compound & space group & case & theory & remark & result & experiment \\
\hline
ReO3Br & Cm & compare: mixture & DFT-PBE & - & volume in PBE 30.47 Å³ per atom; formation energy in PBE -1.304 eV per atom & - \\
ThNa$_3$Cl$_7$ & P6$_3$mc, hexagonal & compare: mixture & DFT-PBE & - & volume in PBE 27.02 Å³ per atom; formation energy in PBE -1.989 eV per atom & - \\
K$_2$Si$_4$S$_9$ & P1, triclinic & compare: mixture & DFT-PBE & - & volume in PBE 24.80 Å³ per atom; formation energy in PBE -0.805 eV per atom & - \\
Zn$_2$Ir$_4$CaGe$_2$ & I4/mmm, tetragonal & compare: mixture & DFT-PBE & - & volume in PBE 16.35 Å³ per atom; formation energy in PBE -0.399 eV per atom & - \\
ZnCu$_2$O$_4$ & Fd$\bar{3}$m, cubic & compare: mixture & DFT-PBE & - & volume in PBE 10.57 Å³ per atom; formation energy in PBE -0.664 eV per atom; largest moment on an atom in PBE 0.89 μB & - \\
CuLuSe$_2$ & P2$_1$/c, monoclinic & compare: mixture & DFT-PBE & - & volume in PBE 20.69 Å³ per atom; formation energy in PBE -1.118 eV per atom & - \\
Pd$_4$BaGe$_4$ & I422, tetragonal & compare: mixture & DFT-PBE & - & volume in PBE 20.59 Å³ per atom; formation energy in PBE -0.549 eV per atom & - \\
Fe$_2$CaO$_4$ & Fd$\bar{3}$m, cubic & compare: mixture & DFT-PBE & - & volume in PBE 12.31 Å³ per atom; formation energy in PBE -1.665 eV per atom; largest moment on an atom in PBE 3.62 μB & Fe2CaO4 (Pnma): formation enthalpy -1476.5 kJ/mol (298 K) \\
V$_4$C$_2$N & P4$_1$22, tetragonal & compare: mixture & DFT-PBE & - & volume in PBE 9.97 Å³ per atom; formation energy in PBE -0.707 eV per atom & - \\
LiF & P42/mnm & compare: structure & DFT-PBE & - & volume in PBE 10.83 Å³ per atom; formation energy in PBE -2.945 eV per atom & LiF (Fm-3m): volume 8.17 Å³/atom (diffraction), formation enthalpy -616 kJ/mol, or -3.19 eV/atom (298.15 K) \\
Rh$_2$ErLi & Fm$\bar{3}$m, cubic & compare: mixture & DFT-PBE & 4f levels left out & volume in PBE 16.20 Å³ per atom; formation energy in PBE -0.523 eV per atom & - \\
ZrSe2S & Pnma & compare: elements & DFT-PBE & - & volume in PBE 25.13 Å³ per atom; formation energy in PBE -1.143 eV per atom & - \\
double perovskite Ba2ScNbO6 & Fm-3m & compare: mixture & DFT-PBE & - & volume in PBE 14.23 Å³ per atom; formation energy in PBE -3.118 eV per atom & - \\
C15 Ni$_2$Ca & - & compare: elements & DFT-PBE & - & volume in PBE 15.53 Å³ per atom; formation energy in PBE -0.191 eV per atom; largest moment on an atom in PBE 0.00 μB & - \\
RhYGe & Pnma, orthorhombic & compare: elements & DFT-PBE & - & volume in PBE 18.96 Å³ per atom; formation energy in PBE -0.986 eV per atom & - \\
Li$_3$BN$_2$ & P2$_1$/c, monoclinic & compare: elements & DFT-PBE & - & volume in PBE 9.47 Å³ per atom; formation energy in PBE -0.837 eV per atom & Li3BN2 (P42/mnm): volume 9.45 Å³/atom (diffraction), formation enthalpy -534.5 kJ/mol, or -0.9233 eV/atom (high-temperature oxide melt drop solution calorimetry) \\
Na6MgS4 & P63mc & compare: mixture & DFT-PBE & - & volume in PBE 22.69 Å³ per atom; formation energy in PBE -1.159 eV per atom & - \\
MgRh2H6 & I4/mmm & compare: mixture & DFT-PBE & - & volume in PBE 9.80 Å³ per atom; formation energy in PBE -0.076 eV per atom & - \\
CuCsF$_3$ & Pbcn, orthorhombic & compare: structure & DFT-PBE & - & volume in PBE 20.11 Å³ per atom; formation energy in PBE -2.055 eV per atom; largest moment on an atom in PBE 0.69 μB & - \\
BeMg$_3$Se$_4$ & I$\bar{4}$2m, tetragonal & compare: mixture & DFT-PBE & - & volume in PBE 24.22 Å³ per atom; formation energy in PBE -1.109 eV per atom & - \\
IrTeBr & P6$_3$mc, hexagonal & compare: mixture & DFT-PBE & - & volume in PBE 29.85 Å³ per atom; formation energy in PBE -0.229 eV per atom & - \\
KFe4Se4 & Amm2 & compare: mixture & DFT-PBE & - & volume in PBE 23.83 Å³ per atom; formation energy in PBE -0.444 eV per atom; largest moment on an atom in PBE 2.73 μB & - \\